Calculated properties

A (010)-oriented surface of ZrMoN2 [#62] (6.1 Å slab) was studied in HSE06, where its theoretical band gap equals 0.00 eV.
Hf3NbRh12 [#229] was studied in r2SCAN, where its volume equals 14.8 Å³ per atom.
In7GaSe7S [Pm] was studied in rVV10, where its theoretical gap between filled and empty levels equals 0.022 eV.
Within HSE06, Co2NiAu6Ga6 [R3] (remark: doubtful: it includes the strain energy of another functional's geometry) is found to have a formation energy of 0.02 eV per atom.
Within r2SCAN, a neutral In-site vacancy (V_In) (site 4 of 4) in CaLa2In9 [#123] (24-atom host supercell, chemical potentials taken from the elemental phases) is found to have a formation energy of 1.08 eV.
ZrNiGe [#62] was studied in r2SCAN, where its lattice constant a equals 6.560 Å, its lattice constant b equals 3.878 Å, its lattice constant c equals 7.331 Å, its density equals 7.927 g/cm³, its mean distance to the nearest neighbour equals 2.520 Å and its shortest distance between two atoms equals 2.405 Å. Experimentally, ZrNiGe (Pnma) has a = 6.553, b = 3.883, c = 7.36 Å (quoted from experiment, on the paper's own axes).
Within HSEsol, a (0001)-oriented surface of ordered Sn0.5Ge0.5 [#194] (14.1 Å layer with hydrogen surface passivation) (remark: doubtful: this k-mesh is coarse for a metal) is found to have an ionization energy of 4.68 eV.
Within HSE06, a (11-20)-oriented surface of ordered Cs0.8K0.2H [#166] (8.6 Å slab) is found to have a theoretical band gap of 2.92 eV.
MgCoCuO4 [#74] was studied in HSE06, where its theoretical widest gap near the Fermi level equals 1.580 eV, its theoretical gap between filled and empty levels equals 1.580 eV and its largest spin moment on one atom equals 1.095 μB.
Within HSE06, the (110) surface of CdSn3Se4 [P4/mmm] (5.9 Å film) is found to have a theoretical smallest direct gap of 1.341 eV.
Within PBEsol, Sn replacing As (Sn_As) in Sc8As3SeS4 [#166] (site fraction 1/6) is found to have a density of states within about 0.4 eV of the Fermi level of 0.413 states/eV per atom.
Within HSE06, the (110) surface of GaInAs2 [Pmc21] (7.2 Å film) is found to have a theoretical band gap of 1.64 eV. Measurements on Ga0.5In0.5As (alloy) find a band gap of 0.8 eV (polycrystal, 100 K, direct, n = 5e16 to 2.5e18 cm-3, photoconductivity).
A (100)-oriented surface of CdHgOSe [#29] (13.4 Å slab) was studied in HSE12s+SOC, where its theoretical smallest direct gap equals 1.036 eV.
A (10-10)-oriented surface of FeCo3Ni8 [#162] (3.7 Å slab) was studied in r2SCAN, where its density of states within about 0.2 eV of the Fermi level equals 0.909 states/eV per atom, its spin polarisation near the Fermi level equals -69.15 % and its largest spin moment on one atom equals 3.057 μB.
Ta3W [#123] was studied in r²SCAN+SOC, where its density of states within about 0.4 eV of the Fermi level equals 1.074 states/eV per atom.
A neutral N-site vacancy (V_N) in RaHN [#107] (24-atom host supercell, chemical potentials taken from the elemental phases) was studied in PBEsol, where its formation energy equals 1.49 eV.
Within PBEsol, Si replacing Ge (Si_Ge) (next to 1 Ge and 3 Sn) in Sn2Ge3C [#8] (site fraction 1/18) is found to have a density of states within about 0.4 eV of the Fermi level of 0.085 states/eV per atom.
Mg4Y5Ag [#123] was studied in r2SCAN, where its density of states within about 0.4 eV of the Fermi level equals 0.928 states/eV per atom.
Within TASK, Te replacing Cr (Te_Cr) in C40 chromium disilicide [#180] (4.17% Te substitution) is found to have a theoretical widest gap near the Fermi level of 0.299 eV and a theoretical gap between filled and empty levels of 0.299 eV. When undoped CrSi2 (C40 hexagonal, P6222) is measured, the band gap is 0.35 eV (indirect).
The (100) surface of YZn2Ga2 [I4/mmm] (12.1 Å film) was studied in r²SCAN+D3(BJ)-ATM, where its work function equals 4.15 eV.
Co substituting for Fe (next to 8 Ni and 4 Pt) in Fe3Pt2Ni7 [P-4m2] (8.33% Co) was studied in r2SCAN (remark: doubtful: the differences between the cells may be largely numerical noise or rounding), where its mean distance from the doped site to its 12 nearest neighbours equals 2.578 Å.
A neutral Ca vacancy in CaRh2Ge2 [P4/nmm] (30-atom cell) was studied in vdW-DF2, where its density of states within about 0.4 eV of the Fermi level equals 0.464 states/eV per atom.
A (010) film of Ca2VO4 (about 14 Å thick (on the ordered crystal's own axes)) was studied in HSE06, where its ionization energy equals 4.38 eV.
cadmium silicon phosphide chalcopyrite was studied in SevenNet-0 (machine-learned potential), where its shear modulus (Hill average) equals 23.92 GPa, its Young's modulus (Hill average) equals 64.31 GPa, its elastic constant C11 equals 99.36 GPa, its elastic constant C12 equals 56.76 GPa, its elastic constant C13 equals 57.61 GPa and its elastic constant C33 equals 79.95 GPa.